Calculations on Ba2ZnN2 [I4/mmm] (-1% biaxial strain parallel to (100)) with PBEsol+D3 yield a calculated band gap Eg of 0.29 eV.
Calculations on LaYLu2O6 [P4/mmm] with MS2 yield a calculated band gap Eg of 1.31 eV.
With HSE06@PBE, we obtain for ordered Al1.5Ga0.5O3 [R3] a calculated lowest direct band-gap energy E_dir of 6.384 eV. Experimentally, Al1.5Ga0.5O3 (alloy, R-3c) has a band gap of 7.88 eV (film, XPS energy-loss onset).
With MACE-MPA-0 (machine-learned potential), we obtain for NaBiZr2O6 [P4mm] an average volume per atom of 15.1 Å³ per atom.
With r²SCAN+rVV10, we obtain for Cu2InGaO4 [P-3m1] an electron band mass of 0.46 m₀.
With PBEsol0, we obtain for ZrPtSi [F-43m] a calculated band gap Eg of 2.64 eV.
With GFN1-xTB (tight binding), we obtain for ordered Si0.5Ge0.5 [P3m1] (-1% biaxial strain parallel to (10-10)) a strain energy of 2.209 meV atom⁻¹ and a mean in-plane stress σ∥ (positive = tensile) of -1.543 GPa.
Calculations on Pd4Co2Si3 [Amm2] (nonmagnetic calculation) with PW91 (remark: doubtful: it includes the strain energy of another functional's geometry) yield a relative energy (reference: run with ferromagnetic initial moments) of 11.89 meV per Co atom.
With DFT (PBEsol), we obtain for Ni [Fm-3m] a magnetic moment of 0.65 μB per atom. As measured, it has a saturation moment per atom of 0.6 μB (bulk value).
With DFT (PBE), we obtain for B2 NiGa an average volume per atom of 12.4 Å³ per atom. Measurements on NiGa (Pm-3m) find a volume of 12.02 Å³/atom (diffraction).
Calculations on hexagonal V5Si3 with DFT (PBEsol) yield a DOS within ~0.4 eV of EF of 0.939 states/eV per atom, a DOS spin polarization near EF of 0.28 % and a maximum site-projected spin moment of 0.099 μB.
Calculations on thortveitite-type Cd2V2O7 with rSCAN yield a calculated lowest direct band-gap energy E_dir of 3.090 eV.
Calculations on Ge2InGaTe5 [P3m1] with PET-MAD-S 1.6 (machine-learned potential) (remark: doubtful: it includes the strain energy of another functional's geometry) yield a formation energy from the elements of -0.18 eV/atom.
Calculations on WAl2 [Fm-3m] (lattice fixed to that of TaAl2) with PET-OMat-S (machine-learned potential) (remark: without LO-TO splitting) yield a highest-frequency Γ mode without LO–TO splitting of 229 cm^-1.
Calculations on CdSnS2 [P4mm] with LDA (VWN) yield a mean Fermi velocity ⟨vF⟩ of 3.781 10⁵ m/s.
With SevenNet-l3i5 (machine-learned potential), we obtain for TiCoAl2 [P3m1] (remark: doubtful: it relaxed to a cell whose proportions differ from the given one's by over 8%) a lowest ω_opt(Γ) (< 0 if imaginary) of 137.0 cm^-1.